Simulation summary

Formula; Symmetry; Functional; Result; expt.
Tl3BiPa2O9; P-3m1; DFT-HSE06; "calculated direct gap E_g^dir 2.11 eV; calculated band gap with SOC 2.13 eV; calculated spin-orbit-corrected direct band-gap energy 2.13 eV"; -
ClFr; Pm-3m, #221; DFT-HSE06; "calculated direct gap E_g^dir 5.94 eV; calculated band gap with SOC 5.74 eV; calculated spin-orbit-corrected direct band-gap energy 5.74 eV"; -
Cs2TlSb; Imm2; DFT-HSE06; "calculated direct gap E_g^dir 0.89 eV; calculated band gap with SOC 0.30 eV; calculated spin-orbit-corrected direct band-gap energy 0.61 eV"; -
CaO₆Si₂Zn; C2/c, #15; DFT-HSE06; "calculated direct gap E_g^dir 6.18 eV; calculated band gap with SOC 6.04 eV"; -
At₆Fr₂GdK; Fm-3m, #225; DFT-HSE06; "calculated direct gap E_g^dir 3.54 eV; calculated band gap with SOC 2.85 eV"; -
Sr(IO₃)₂·H₂O; C2/c, #15; DFT-HSE06; "calculated direct gap E_g^dir 5.23 eV; calculated band gap with SOC 5.01 eV; calculated spin-orbit-corrected direct band-gap energy 5.18 eV"; -
ZnNiCoO(PO4)2; Pnma; DFT-HSE06; calculated direct gap E_g^dir 1.70 eV; -
Cr₃F₁₂NaTl₂; C2/m, #12; DFT-HSE06; "calculated direct gap E_g^dir 4.94 eV; calculated band gap with SOC 4.87 eV"; -
K2Li4UO6; P-3m1; DFT-HSE06; "calculated direct gap E_g^dir 4.20 eV; calculated band gap with SOC 3.69 eV; calculated spin-orbit-corrected direct band-gap energy 3.84 eV"; -
C₂O₆RbSb; C2/c, #15; DFT-r2SCAN; "calculated direct gap E_g^dir 4.90 eV; calculated band gap with SOC 4.78 eV"; -
C₁₂H₈F₁₂I₂N₂; P-1, #2; DFT-HSE06; "calculated direct gap E_g^dir 5.43 eV; calculated band gap with SOC 5.11 eV; calculated spin-orbit-corrected direct band-gap energy 5.18 eV"; -
F₃GeIn; P2₁, #4; DFT-HSE06; "calculated direct gap E_g^dir 3.15 eV; calculated band gap with SOC 2.54 eV"; -
Rb3Pb2Br5Cl2; I4/mmm; DFT-HSE06; "calculated direct gap E_g^dir 2.64 eV; calculated band gap with SOC 1.64 eV; calculated spin-orbit-corrected direct band-gap energy 1.64 eV"; -
Cr₃InMg₂S₈; R-3m, #166; DFT-r2SCAN; calculated direct gap E_g^dir 2.02 eV; -
KV2IO8; C2/m; DFT-HSE06; "calculated direct gap E_g^dir 2.96 eV; calculated band gap with SOC 2.42 eV; calculated spin-orbit-corrected direct band-gap energy 2.86 eV"; -
C15H12O2; P21; DFT-HSE06; "calculated direct gap E_g^dir 4.91 eV; calculated band gap with SOC 4.89 eV"; -
CsS₃TlV; P-1, #2; DFT-HSE06; "calculated direct gap E_g^dir 2.07 eV; calculated band gap with SOC 1.89 eV; calculated spin-orbit-corrected direct band-gap energy 2.05 eV"; -
Al₂GaO₁₂P₃; C2, #5; DFT-HSE06; "calculated direct gap E_g^dir 7.32 eV; calculated band gap with SOC 7.21 eV"; -
Bi₃O₂S₃; I4/mmm, #139; DFT-HSE06; "calculated direct gap E_g^dir 0.84 eV; calculated band gap with SOC 0.38 eV; calculated spin-orbit-corrected direct band-gap energy 0.38 eV"; -
AuNb(PO4)2; C2/m; DFT-HSE06; "calculated direct gap E_g^dir 2.62 eV; calculated band gap with SOC 2.25 eV; calculated spin-orbit-corrected direct band-gap energy 2.35 eV"; -
As₂Bi₃O₁₀; P-1, #2; DFT-r2SCAN; "calculated direct gap E_g^dir 0.33 eV; calculated band gap with SOC 0.31 eV"; -
AuI₆Li; P-1, #2; DFT-HSE06; "calculated direct gap E_g^dir 1.44 eV; calculated band gap with SOC 1.22 eV; calculated spin-orbit-corrected direct band-gap energy 1.35 eV"; -
LiYIn2Cl6; P21/c; r2SCAN+rVV10; calculated direct gap E_g^dir 3.79 eV; -
AmF₇Ge; P2₁, #4; DFT-HSE06; calculated direct gap E_g^dir 3.66 eV; -
Li₃NpSe₄; P2/c, #13; DFT-HSE06; calculated direct gap E_g^dir 0.92 eV; -
ordered Zr₀.₅Ti₀.₅O₂; Cmmm, #65; DFT-HSE06; "calculated direct gap E_g^dir 3.88 eV; calculated band gap with SOC 3.68 eV"; Zr0.5Ti0.5O2 (alloy, Pbcn): band gap 3.65 eV (diffuse reflectance at room temperature)
skutterudite Ge₃Rh₂S₃; -; DFT-HSE06; "calculated direct gap E_g^dir 1.37 eV; calculated band gap with SOC 1.12 eV"; -
Fr3PtH5; P4/mbm; DFT-HSE06; "calculated direct gap E_g^dir 3.23 eV; calculated band gap with SOC 2.56 eV; calculated spin-orbit-corrected direct band-gap energy 3.12 eV"; -
FeTi2(PO4)3; R-3c; DFT-HSE06; calculated direct gap E_g^dir 0.51 eV; -
AlLuO₃; P6₃/mmc, #194; DFT-r2SCAN; calculated direct gap E_g^dir 4.57 eV; -
Cs₃PaPb₂Se₆; C2/m, #12; r2SCAN+rVV10; "calculated direct gap E_g^dir 1.63 eV; calculated band gap with SOC 1.44 eV"; -
Cs3Sr2CaBr9; P-3m1; DFT-HSE06; "calculated direct gap E_g^dir 5.64 eV; calculated band gap with SOC 5.42 eV"; -